Q: What does r²SCAN give for Ba<sub>4</sub>NaSb<sub>3</sub>O<sub>12</sub> (Im-3m, no. 229) (r2SCAN-D4 optimized structure)?
A: The electronic part of the relative permittivity (ε<sub>el</sub>) is 3.98.

Q: What does r²SCAN give for 1:2 ordered perovskite Ta<sub>2</sub>MgBa<sub>3</sub>O<sub>9</sub> (r2SCAN+rVV10 optimized structure)?
A: The electronic part of the relative permittivity (ε<sub>el</sub>) is 4.27.

Task: estimate the GGA-PBEsol result for KI (Fm-3m) (on the r2SCAN+rVV10 structure) (remark: on the structure from r²SCAN+rVV10).
Answer: electronic part of the relative permittivity (ε<sub>el</sub>) 2.95
In experiments on it, the electronic permittivity is 2.7 (table mostly at 300 K).

Q: What does HSE give for BiTeI (P3m1) (on the r2SCAN+rVV10 structure) (remark: on the structure from r²SCAN+rVV10)?
A: The electronic part of the relative permittivity (ε<sub>el</sub>) is 10.2.
As measured, BiTeI (P3m1) has an electronic permittivity of 19 (in the basal plane).

Task: estimate the r²SCAN result for TiBa<sub>2</sub>Ge<sub>2</sub>O<sub>8</sub> (Cmm2, no. 35) (r2SCAN-D4 optimized structure).
Answer: electronic part of the relative permittivity (ε<sub>el</sub>) 3.29

Task: estimate the RPBE result for corundum-type Ta<sub>2</sub>Mg<sub>4</sub>O<sub>9</sub> (P-3c1, no. 165).
Answer: electronic part of the relative permittivity (ε<sub>el</sub>) 3.78

Task: estimate the revPBE result for 6H-perovskite MgBa<sub>3</sub>Sb<sub>2</sub>O<sub>9</sub>.
Answer: electronic part of the relative permittivity (ε<sub>el</sub>) 3.96

Q: What does HSE give for CoBaF<sub>4</sub> (Cmc2<sub>1</sub>, no. 36) (at the r2SCAN+U geometry) (remark: on the structure from r²SCAN+U)?
A: The electronic part of the relative permittivity (ε<sub>el</sub>) is 2.36.

Q: What does BLYP give for B1 AgBr?
A: The electronic part of the relative permittivity (ε<sub>el</sub>) is 5.58.
In the lab, it shows an electronic permittivity of 4.6 (table mostly at 300 K).

Task: estimate the BLYP result for ScF<sub>3</sub> (Pm-3m, no. 221).
Answer: electronic part of the relative permittivity (ε<sub>el</sub>) 2.21

Task: estimate the r²SCAN0 result for wurtzite CdSe.
Answer: electronic part of the relative permittivity (ε<sub>el</sub>) 5.61
When CdSe (P63mc) is measured, the electronic permittivity is 5.98 (wurtzite, directional average).

Task: estimate the HSE result for Ga<sub>2</sub>BaGe<sub>2</sub>O<sub>8</sub> (P2<sub>1</sub>/c, no. 14).
Answer: electronic part of the relative permittivity (ε<sub>el</sub>) 2.74

Q: What does LDA give for 1T-ZrS<sub>2</sub> (P-3m1, no. 164)?
A: The electronic part of the relative permittivity (ε<sub>el</sub>) is 11.3.
In experiments on it, the electronic permittivity is 9.23 (CdI2 type, in the basal plane, 298 K, infrared reflectance).

Q: What does revPBE+D3 give for FeCaSi<sub>2</sub>O<sub>6</sub> (C2/c, no. 15)?
A: The electronic part of the relative permittivity (ε<sub>el</sub>) is 21.3.

Q: What does r²SCAN+D3 give for α-SnS (Pnma, no. 62)?
A: The electronic part of the relative permittivity (ε<sub>el</sub>) is 12.3.
In experiments on it, the electronic permittivity is 14 (single crystal, along c, 300 K, oscillator fit to polarised far-infrared reflectivity).

Task: estimate the r²SCANh result for MoAg<sub>2</sub>O<sub>4</sub> (Fd-3m, no. 227).
Answer: electronic part of the relative permittivity (ε<sub>el</sub>) 4.39